Calculated properties

1. Ba2O6RuTa (Fm-3m): DFT-PBEsol V/N 13 Å3/atom
2. HfO9Sr3Ti2 (P4/mmm): DFT (LDA) (remark: doubtful: it includes the strain energy of another functional's geometry) enthalpy of formation -3.5 eV/atom
3. gamma-AlTi: DFT-r2SCAN Debye temperature from elastic wave velocities 585.5 K
4. GeMoSi (P4/mmm), +1.5% (001) biaxial strain, out-of-plane dimension fixed: MACE-MPA-0 (machine-learned potential) strain energy per atom 9.113 meV per atom, average in-plane normal stress (+ tensile, − compressive) 6.371 GPa
5. cubic perovskite Br3CsGe: GLLB-SC electron effective mass m* 0.15 mₑ
6. Ca3Se4Zn (Pm-3m): DFT-PBEsol polycrystalline longitudinal sound velocity 4.743 km s⁻¹, v_t (polycrystal) 2.721 km s⁻¹, Debye temperature from elastic wave velocities 312.5 K
7. B2 AuTi: DFT-PBE mean density of states in a window of roughly ±0.2 eV centred on E_F 1.197 states/eV per atom, Fermi-surface average of v_F 2.699 10⁵ m/s, spin polarization P close to the Fermi level 24.83 %, maximum site-projected spin moment 0.578 μ_B; vs experiment: AuTi (orthorhombic Pmma): ordered moment 0.15 μB (for Ti, neutron diffraction)
8. ordered Ge0.5Si0.5S2 (I-4): DFT-HSE06 computed lowest direct bandgap 3.702 eV
9. HfMn4Sc (F-43m): PET-OMat-S (machine-learned potential) Hill shear modulus 18.55 GPa, aggregate Young's modulus Y (VRH) 53.19 GPa, stiffness matrix element C11 179.0 GPa, stiffness matrix element C12 110.5 GPa, stiffness matrix element C44 12.00 GPa
10. ordered In0.5Ga0.5S0.125Se0.875 (Pm), uniaxial [010] strain of -1.2%: r²SCAN+D3(BJ) hole conductivity effective mass (directional harmonic mean) 0.286 mₑ, strain energy per atom 0.939 meV per atom, longitudinal stress in uniaxial tension (+) or compression (−) -0.922 GPa
11. AlBa2O6Ta (P4/mmm): DFT-r2SCAN (remark: doubtful) hole conductivity effective mass (directional harmonic mean) 1.529 mₑ
12. CoTe4V (Cmmm): DFT (LDA) V/N 23 Å3/atom